Computed values

According to PBEsol, ZnO (+0.75% uniaxial strain parallel to [0001]) (remark: without LO-TO splitting) has a highest optical phonon frequency at Γ of 535 1/cm. When ZnO (P63mc) is measured, the highest zone-centre phonon is 552 cm⁻¹ (the silent B1 mode, at 10 K, by inelastic neutron scattering, on a single crystal).
According to MACE-MPA-0 (machine-learned potential), TiRu3Al2 (space group P-3m1) (remark: without LO-TO splitting) has a highest optical phonon frequency at Γ of 314 1/cm.